1. TiCu<sub>2</sub>P<sub>2</sub> (space group P-3m1, No. 164): r²SCAN bulk resistivity at room temperature 30.0 μΩ cm
2. Pd<sub>5</sub>Si<sub>2</sub> (space group C2/c, No. 15): r²SCAN bulk resistivity at room temperature 28.0 μΩ cm
3. Pt<sub>5</sub>ZnAs (space group P4/mmm, No. 123): r²SCAN bulk resistivity at room temperature 25.0 μΩ cm
4. C1b MnNiSb: GGA-PBEsol bulk resistivity at room temperature 9.2 μΩ cm; vs experiment: resistivity 23 μΩ cm (295 K)
5. CaLaCuSi3 (space group Fmmm): r²SCAN bulk resistivity at room temperature 46.0 μΩ cm
6. Ti<sub>8</sub>C<sub>5</sub> (space group R-3m, No. 166): r²SCAN bulk resistivity at room temperature 43.0 μΩ cm
7. ErNi4As2 (space group P42/mnm): r²SCAN bulk resistivity at room temperature 38.0 μΩ cm
8. Hf3Ge2 (space group P4/mbm): PBEsol+SOC bulk resistivity at room temperature 41.0 μΩ cm; vs experiment: resistivity 110 μΩ cm (polycrystal, 293 K, four-probe)
9. CuAl2-type Ta<sub>2</sub>Ni: PBEsol+SOC bulk resistivity at room temperature 53.0 μΩ cm
10. antiperovskite Nd<sub>3</sub>InN (space group Pm-3m, No. 221): r²SCAN bulk resistivity at room temperature 31.0 μΩ cm
11. Pd<sub>5</sub>InSe (space group P4/mmm, No. 123): r²SCAN bulk resistivity at room temperature 32.0 μΩ cm
12. ZrGeTe (space group P4/nmm, No. 129): r²SCAN bulk resistivity at room temperature 19.0 μΩ cm; vs experiment: resistivity 50 μΩ cm (tetragonal ZrSiS-type (PbFCl-type), single crystal, in the basal plane, 300 K, four-point ac resistivity)
13. Ir<sub>2</sub>NbAl (space group P4/mmm, No. 123): r²SCAN bulk resistivity at room temperature 8.7 μΩ cm
14. MnCo<sub>2</sub>Al<sub>3</sub> (space group P4/mmm, No. 123): GGA-PBEsol bulk resistivity at room temperature 15.0 μΩ cm
15. SrPd<sub>4</sub>B (space group Pnma, No. 62): r²SCAN bulk resistivity at room temperature 19.0 μΩ cm
16. LaPt4Ge12 (space group Im-3): r²SCAN bulk resistivity at room temperature 96.0 μΩ cm
17. WMo (space group Fd-3m, No. 227): r²SCAN bulk resistivity at room temperature 6.1 μΩ cm
18. PdPt<sub>2</sub>Sn<sub>4</sub> (space group R-3m, No. 166): PBEsol+SOC bulk resistivity at room temperature 13.0 μΩ cm
19. orthorhombic TbNi4Si (space group Cmmm): r²SCAN bulk resistivity at room temperature 15.0 μΩ cm
20. Bi2SbTe (space group R-3m): PBEsol+SOC bulk resistivity at room temperature 21.0 μΩ cm
21. TiW<sub>3</sub> (space group Fm-3m, No. 225): r²SCAN bulk resistivity at room temperature 7.6 μΩ cm
22. ZrTi<sub>4</sub>N<sub>6</sub> (space group Cmcm, No. 63): GGA-PBEsol bulk resistivity at room temperature 74.0 μΩ cm
23. MAX-phase V<sub>2</sub>GeC: r²SCAN bulk resistivity at room temperature 29.0 μΩ cm; vs experiment: resistivity 21 μΩ cm (295 K)
24. WMo3 (space group P2/m): PBEsol+SOC bulk resistivity at room temperature 5.8 μΩ cm
25. Ni<sub>2</sub>ZrSn (space group Fm-3m, No. 225): r²SCAN bulk resistivity at room temperature 56.0 μΩ cm
26. Nb<sub>2</sub>CS MAX phase: r²SCAN bulk resistivity at room temperature 46.0 μΩ cm
27. Mg<sub>2</sub>PtAg (space group Fm-3m, No. 225): r²SCAN bulk resistivity at room temperature 4.7 μΩ cm
28. Sc<sub>4</sub>Se<sub>3</sub>S (space group Cmmm, No. 65): r²SCAN bulk resistivity at room temperature 61.0 μΩ cm
29. Hf<sub>2</sub>NbC<sub>3</sub> (space group P-3m1, No. 164): r²SCAN bulk resistivity at room temperature 26.0 μΩ cm
30. Y<sub>5</sub>P<sub>4</sub>S (space group I4/m, No. 87): r²SCAN bulk resistivity at room temperature 16.0 μΩ cm
31. Sc<sub>3</sub>Rh<sub>4</sub>In (space group R-3m, No. 166): r²SCAN bulk resistivity at room temperature 18.0 μΩ cm
32. Ti<sub>5</sub>Al<sub>2</sub>C<sub>3</sub> MAX phase: r²SCAN bulk resistivity at room temperature 16.0 μΩ cm